{"formula": "NbMo4PtAl2", "sg": "Pm", "xc": "DFT (LDA)", "average DOS within approximately ±0.4 eV of the Fermi level [states/eV per atom]": 0.657}
{"formula": "γ′-Ni3Al", "case": "platinum substitutional on nickel, 1-in-24 replacement", "xc": "DFT-r2SCAN", "cell parameter a [Å]": 3.546, "average distance from the dopant site to its 12 nearest neighbors [Å]": 2.557, "ΔV_atom/V_atom [%]": 1.682}
{"formula": "ScAu2Al (110)", "sg": "Fm-3m", "case": "11.5 Å thick", "experiment": "bulk ScAu2Al (Fm-3m): band gap = 0 eV (a metal, no gap)", "xc": "DFT-PBEsol", "calculated bandgap energy [eV]": 0.0}
{"formula": "Au2Ag (001)", "sg": "I4/mmm", "case": "6.1 Å thick", "xc": "DFT-PBEsol", "surface energy [J m-2]": 1.1}
{"formula": "AgCu (001)", "sg": "Cmmm", "case": "12.4 Å thick", "xc": "DFT-HSE06", "average DOS within approximately ±0.2 eV of the Fermi level [states/eV per atom]": 0.225}
{"formula": "CsBeF3", "sg": "P212121", "xc": "DFT-PBEsol", "remark": "without LO-TO splitting", "highest phonon wavenumber at q = 0 (without LO–TO splitting) [cm^-1]": 906}
{"formula": "Ag2AuVS4 (100)", "sg": "I-42m", "case": "5.5 Å thick", "xc": "HSEsol+SOC", "remark": "doubtful: this k-mesh is coarse for a metal", "ionisation energy [eV]": 6.3}
{"formula": "Y4ZnN3", "sg": "P63/mmc", "case": "neutral yttrium vacancy (6-fold site), 48 atoms per supercell", "xc": "BEEF-vdW", "average DOS within approximately ±0.4 eV of the Fermi level [states/eV per atom]": 0.429}
{"formula": "IrPt3", "sg": "P4/nmm", "xc": "DFT-HSE06", "calculated bandgap energy [eV]": 0.0}
{"formula": "Ru4Ag2Cu5Ni", "sg": "Cm", "xc": "PET-OMat-S (machine-learned potential)", "G_H [GPa]": 30.05, "E_VRH [GPa]": 85.09, "max. Γ phonon freq. (computed cell) [cm^-1]": 298.2, "ΔE_mix vs. Amm2 Ru2AgCu3 and Amm2 Ru2AgNi3 [meV/atom]": 4.652, "ν (Hill average)": 0.416, "polycrystalline longitudinal elastic wave velocity v_l [km/s]": 4.545}
{"formula": "MgTi5 (11-20)", "sg": "P-6m2", "case": "8.8 Å thick", "xc": "DFT-HSE06", "calculated bandgap energy [eV]": 0.0}
{"formula": "Cu2SiSe3", "sg": "Cmc21", "xc": "DFT-r2SCAN", "calculated bandgap energy [eV]": 0.9}
{"formula": "Ga6Al2NP7", "sg": "Cm", "case": "neutral aluminum interstitial, 48-atom host supercell, chemical potentials taken from the elemental phases", "xc": "DFT-HSE06", "remark": "doubtful: it includes the strain energy of another functional's geometry", "energy of formation [eV]": 4.2}
{"formula": "ordered Hf1.75Ti1.25N4", "sg": "Pm", "xc": "DFT-HSE06", "average distance d_avg from Hf to the 6 nearest atoms [Å]": 2.199, "average distance d_avg from Ti to the 6 nearest atoms [Å]": 2.125}
{"formula": "SrPd2Si2", "case": "(100) film, about 8 Å thick", "xc": "HISS+SOC", "vacuum work function [eV]": 3.8}
{"formula": "In4Ga4As7Sb", "sg": "Pm", "case": "neutral gallium vacancy (site 1 of 4), 32-atom host supercell, chemical potentials taken from the elemental phases", "xc": "DFT (LDA)", "remark": "doubtful: it includes the strain energy of another functional's geometry", "energy of formation [eV]": 2.5}